(010)-oriented MgO2Zn surface in Cm, #8, t_film = 6.5 Å; DFT-PBEsol; theoretical lowest direct band-gap energy E_dir 2.109 eV [experimental value: MgO2Zn (alloy, P63mc): band gap 4.5 eV (film)]
(11-20)-oriented Al2EuSi2 surface in P-3m1, #164, t_film = 8.4 Å; DFT-PBE (remark: doubtful); work function 3.6 eV